First-principles data

BaMnO3 (space group P63mc), biaxially strained by +1.5% in the (0001) plane / WC / maximum local spin moment 2.704 Bohr magnetons; vs experimental value: unstrained BaMnO3 (hexagonal, P63/mmc): ordered moment = 3 μB (for Mn, 1.8 K)
Hf5Zr2C7 (space group C2/m), -2% biaxial strain in the (100) plane / GGA-PBEsol / density of states N(E) averaged over approximately EF ± 0.4 eV 0.148 states/eV per atom / strain energy 17.44 meV atom⁻¹ / average in-plane stress (σxx + σyy)/2 (tensile > 0) -11.61 GPa
Ba2ZrTiO6 (space group P4mm) / GGA-PBEsol / length of lattice vector a 5.730 Å / c-axis lattice parameter 4.168 Å / theoretical density 6.185 g cm⁻³ / mean distance to the closest neighbouring atom 2.130 Å
SnSe2 (space group P-3m1), same cell size and shape as PtSe2 / PBE+D3(BJ) / mean distance to the closest neighbouring atom 2.651 Å / mean bond length between the Sn site and its 6 nearest neighbours 2.651 Å
Li2CuCl3 (space group P-3m1) / PBEsol0 / calculated lowest direct band-gap energy E_dir 5.180 eV
Ru9Pt (space group P-6m2) / r²SCAN / density of states N(E) averaged over approximately EF ± 0.2 eV 0.845 states/eV per atom
SrCaO2 (space group R-3m) / GGA-PBE / volume per atom 15.9 Å^3/atom
BAlSb2 (space group R3m) / PET-OMat-S (machine-learned potential) / arithmetic mean of the Voigt and Reuss shear moduli 36.68 GPa / Young's modulus (Voigt–Reuss–Hill average) 91.83 GPa / c11 102.4 GPa / c12 32.63 GPa / c13 35.91 GPa / c33 150.1 GPa
1T-TiSe2, biaxially strained by -1.6% in the (0001) plane / rev-vdW-DF2 (remark: without LO-TO splitting) / highest optical phonon frequency at Γ 307 cm⁻¹
PtNi3GeSi3 (space group Pm) / r²SCAN / volume per atom 13.1 Å^3/atom
Ni3Fe (space group Fm-3m) / GGA-PBE / theoretical density 8.597 g cm⁻³ / mean distance to the closest neighbouring atom 2.441 Å / length of lattice vector a 5.638 Å / mean bond length between the Fe site and its 8 nearest neighbours 2.441 Å
HgZnS2 (space group P3m1), biaxially strained by +0.8% in the (0001) plane / DFT-LDA / strain energy 0.825 meV atom⁻¹ / average in-plane stress (σxx + σyy)/2 (tensile > 0) 0.866 GPa
rutile-type SiO2, at 12 GPa / HSE / calculated band gap Eg 7.86 eV; vs experimental value: SiO2 (P42/mnm) at ambient pressure: optical gap = 8.75 eV (single crystal, 290 K, optical absorption threshold)
RuCo2Pd2Si10 (space group I4mm), at 12 GPa / revTPSS / volume per atom 13.3 Å^3/atom
AlBO3 (space group R-3c), same cell size and shape as ScBO3 / GGA-PBEsol / softest optical mode frequency at q = 0 (negative if unstable) -81.94 cm⁻¹ / average high-frequency dielectric constant 3.387 / static refractive index n(0) averaged over directions 1.840 / optical anisotropy Δn (ne − no) -0.103
HfReS2Se2 (space group P-6m2), biaxially strained by -2.4% in the (0001) plane / PBE+D3(BJ) / length of lattice vector a 3.344 Å / c-axis lattice parameter 12.21 Å / theoretical density 8.243 g cm⁻³ / mean distance to the closest neighbouring atom 2.513 Å / minimum distance from Se to its nearest neighbors 2.620 Å / longest center-to-vertex distance in the Se coordination polyhedron 2.620 Å